crystal, space group, case, theory, remark, result, experimental value
KCuGaF6, P4/nmm, -, r²SCAN+rVV10, -, magnetization M 0.00 μB/atom, -
In2Na2GeS6, I-42d, compare: mixture, RPBE, -, RPBE equilibrium volume 29.10 Å³ per atom; ΔE_f (RPBE) -0.721 eV per atom, "In2Na2GeS6 (Cc): volume = 25.07 Å³/atom (293 K, diffraction)"
TiZrPb2O6, P4mm, -, GGA-PBE, -, cell volume per atom 14.4 Å³ per atom, -
MnLiCl3, P1, -, r²SCAN, -, cell volume per atom 20.4 Å³ per atom, -
Fe2MnS4, R3m, -, r²SCAN, -, magnetization M 0.66 μB/atom, -
Ru3Sc3PS2, P-62m, -, GGA-PBE, -, magnetization M 0.00 μB/atom, -
huebnerite WMnO4, -, -, "a Pourbaix diagram (r²SCAN+rVV10, with tabulated energies of ions and oxides)", -, highest atomic fraction in aqueous or gaseous species (excluding O and H atoms) at pH 0 over the potential range 1.23 to 1.8 V 50 %; volume of O-bearing solid corrosion products normalised to the parent volume where the parent is least stable in the 1.23 to 1.8 V window at pH 0 0.8; maximum aqueous decomposition free energy ΔG_pbx between 1.23 and 1.8 V at pH 0 0.34 eV per atom, -
K11LiMn4O16, I-42m, -, r²SCAN+U, the magnetic order is undecided, "maximum local magnetic moment 1.54 Bohr magnetons; saturation magnetization 0.00 T; lowest energy among non-FM spin configurations, referenced to FM 0.0 meV per magnetic atom", -
Mg2Cu2S3, R-3m, -, r²SCAN, -, formation energy from the elements -1.01 eV per atom, -
VO(AsO4), P4/n, -, r²SCAN+U, -, magnetization M 0.00 μB/atom, -
In2Pd6B, I4/mmm, -, r²SCAN, -, cell volume per atom 15.3 Å³ per atom, -
Cr2HgO4, Fd-3m, -, HSE, -, cell volume per atom 11.6 Å³ per atom, "volume = 11.53 Å³/atom (293 K, diffraction)"
LaNi2Sn2, I4/mmm, -, r²SCAN, -, magnetization M 0.00 μB/atom, -
α-MoB2, P6/mmm, -, r²SCAN, -, mass per unit volume 7.45 g/cm^3; energy relative to the most stable decomposition products 177 meV/atom; N(E_F) 0.49 per eV per atom, "density = 7780 kg/m³, or 7.78 g/cm³ (AlB2 type)"
Bi3PbBa2Sb2, Cmmm, -, optB86b-vdW, -, computed E_gap 0.00 eV, -
Ir2LuTe4I3, P-1, -, HSE, -, computed E_gap 1.02 eV, -
Rh5La3B3, Pmm2, -, r²SCAN, -, cell volume per atom 17.1 Å³ per atom, -
LiSc2SbO6, Pmn21, -, r²SCAN, -, mass per unit volume 4.48 g/cm^3; energy relative to the most stable decomposition products -5 meV/atom; E_coh per atom 5.78 eV per atom, -
CaAl2Si2-type BaCd2As2, P-3m1, -, Slack's formula on r²SCAN+rVV10's elastic constants, -, lattice thermal conductivity estimated with the Slack equation at room temperature 6.6 W/(m K), "thermal conductivity = 2.83 W/(m K) (polycrystal, 295 K, laser flash)"
TaKSe3, P6_3mc, -, r²SCAN, -, mass per unit volume 5.28 g/cm^3; energy relative to the most stable decomposition products -47 meV/atom; E_coh per atom 4.37 eV per atom, -
KTaS3, Cmc21, -, r²SCAN, -, mass per unit volume 3.75 g/cm^3; energy relative to the most stable decomposition products -22 meV/atom; E_coh per atom 4.85 eV per atom, -
CH3PCl3, P1, -, r²SCAN+D4, -, computed E_gap 3.22 eV, -
CaLuCuS3, Cmcm, -, DD-r²SCANH with spin-orbit coupling, -, offset of the lowest direct gap above the band gap computed with DD-r²SCANH 0.26 eV, -
CuAcSrH6, Cm, -, r²SCANh, -, cell volume per atom 11.9 Å³ per atom, -